With HSE06 hybrid DFT, we obtain for Sb<sub>6</sub>MoO<sub>12</sub> [#148] a bulk modulus of 13 GPa.
With DFT-LDA, we obtain for LaZnSi [#187] a bulk modulus of 85 GPa.
Calculations on Co3Pd2 [P4/mmm] (on the lattice of Co3Ni2) with MACE-MPA-0 (machine-learned potential) yield a bulk modulus of 462 GPa.
Calculations on Pt<sub>2</sub>NiSn [#123] with DFT (PBEsol) yield a bulk modulus of 217 GPa.
Calculations on VMnIrRh [#47] with DFT (PBEsol) (remark: doubtful) yield a bulk modulus of 264 GPa.
Calculations on NaCaLuF<sub>6</sub> [#143] with PET-MAD-S 1.6 (machine-learned potential) yield a bulk modulus of 87 GPa.
As measured, Cd2SiO4 (Fddd) has a bulk modulus of 119.5 GPa (by diffraction, on a single crystal). With r2SCAN meta-GGA, we obtain for cadmium orthosilicate [#55] a bulk modulus of 190 GPa.
When TiO2 (P42/mnm) is measured, the bulk modulus is 203 GPa (rutile, powder, isothermal, K' assumed 4, cubic anvil press XRD). With r2SCAN meta-GGA, we obtain for rutile titanium dioxide a bulk modulus of 235 GPa.
With PET-OMat-S (machine-learned potential), we obtain for Ta<sub>8</sub>V<sub>3</sub>CrIr<sub>4</sub> [#221] a bulk modulus of 240 GPa.
Calculations on FeCu<sub>2</sub>Ga [#123] with DFT-LDA yield a bulk modulus of 191 GPa.
With r2SCAN meta-GGA, we obtain for Ca<sub>2</sub>LuNi<sub>7</sub>P<sub>3</sub> [#119] a bulk modulus of 132 GPa.
Calculations on Zr<sub>4</sub>FeNiSb<sub>2</sub> [#6] with MACE-MPA-0 (machine-learned potential) yield a bulk modulus of 111 GPa.
Calculations on SnSe2 [R-3m] with vdW-DF2 yield a bulk modulus of 23 GPa.
Calculations on KLuTe2 [R-3m] (on the lattice of KGdTe2) with MACE-MPA-0 (machine-learned potential) yield a bulk modulus of 20 GPa.
With DFT (PBEsol), we obtain for LiAgPb<sub>2</sub>S<sub>3</sub> [#8] (lattice parameters set to NaLiPb<sub>2</sub>S<sub>3</sub> values) a bulk modulus of 20 GPa.
Calculations on Cu<sub>3</sub>IrIn<sub>8</sub> [#221] with HSE06 hybrid DFT yield a bulk modulus of 71 GPa.
Calculations on ordered In<sub>0.75</sub>Ga<sub>0.25</sub>As<sub>0.5</sub>Sb<sub>0.5</sub> [#25] with N12 yield a bulk modulus of 48 GPa.
With DFT (PBEsol), we obtain for Nb<sub>8</sub>Re [#139] a bulk modulus of 200 GPa.
Calculations on Cl3 Cs2 I3 Ti1 [Fmm2] with SevenNet-l3i5+D3(BJ) (machine-learned potential) yield a bulk modulus of 12 GPa.
With PET-OMat-S (machine-learned potential), we obtain for Cu3IrGa8 [Pm-3m] a bulk modulus of 79 GPa.
With DFT (PBEsol), we obtain for CaLu<sub>3</sub>Se<sub>4</sub> [#65] a bulk modulus of 82 GPa.
Calculations on Co<sub>4</sub>Pt<sub>3</sub> [#139] with MACE-MPA-0 (machine-learned potential) (remark: doubtful: the cell is unstable against strain in DFT) yield a bulk modulus of 240 GPa.
Calculations on TiFe<sub>2</sub>Zn [#123] with SevenNet-0 (machine-learned potential) (remark: doubtful: it relaxed to a cell whose proportions differ from the given one's by over 8%) yield a bulk modulus of 192 GPa.
With EAM (force field), we obtain for Ta<sub>6</sub>Pt<sub>7</sub> [#166] a bulk modulus of 190 GPa.
With DFT (PBEsol), we obtain for Ca<sub>2</sub>BiTaO<sub>6</sub> [#12] a bulk modulus of 142 GPa.
Calculations on ordered Ag<sub>2</sub>In<sub>0.5</sub>Ga<sub>2.5</sub> [#8] with PET-OMat-S (machine-learned potential) yield a bulk modulus of 57 GPa.
Calculations on La<sub>2</sub>S<sub>2</sub>HF [#187] with r2SCAN meta-GGA yield a bulk modulus of 88 GPa.
Calculations on Cu<sub>4</sub>Zn<sub>3</sub> [#71] with DFT (PBEsol) yield a bulk modulus of 141 GPa.
Calculations on Ru<sub>2</sub>Cu<sub>7</sub> [#71] with MACE-MPA-0 (machine-learned potential) yield a bulk modulus of 151 GPa.
Calculations on Sr4CaO5 [I4/m] with MACE-MPA-0 (machine-learned potential) yield a bulk modulus of 88 GPa.
Calculations on BaPdMnGa [#160] with SevenNet-0 (machine-learned potential) yield a bulk modulus of 48 GPa.
With DFT (PBEsol), we obtain for ZnLi<sub>7</sub> [#225] a bulk modulus of 18 GPa.